DFT results

C₃H₁₂AlN (space group R3m) by DFT-PBEsol => theoretical electronic band gap 5.16 eV
Cr3 Ge1 (space group Pm3̄n), (111) plane strained biaxially by -4.5% by LAK => volume per atom 11.5 A^3/atom
As1 Ga6 P2 Sb3 (space group P3m1), using the Al₆P₂AsSb₃ cell parameters by DFT-PBEsol => bulk elastic modulus 57 GPa
Be2 S1 Te3 Zn2 (space group R3m) by GAM => electron band mass 0.19 m₀
Co3 Cu1 Pt4 (space group P4/mmm) by r²SCAN+rVV10 => net spin moment 0.95 μB/atom
tantalum(II) oxide (space group I4̄m2) by DFT-PBEsol => volume per atom 12.5 A^3/atom; vs experimental value: TaO (Fm-3m): volume = 10.81 Å³/atom (diffraction)
B3 Mg2 (space group C2/m) by DFT-PBEsol (remark: without LO-TO splitting) => ω_max(Γ) 1303 cm-1
Fe2 Ge1 P1 Y1 (space group I4mm), ε_[110] = +2.4%, uniaxial by DFT-HSE06 => density of states N(E) averaged over approximately EF ± 0.2 eV 0.320 states/eV per atom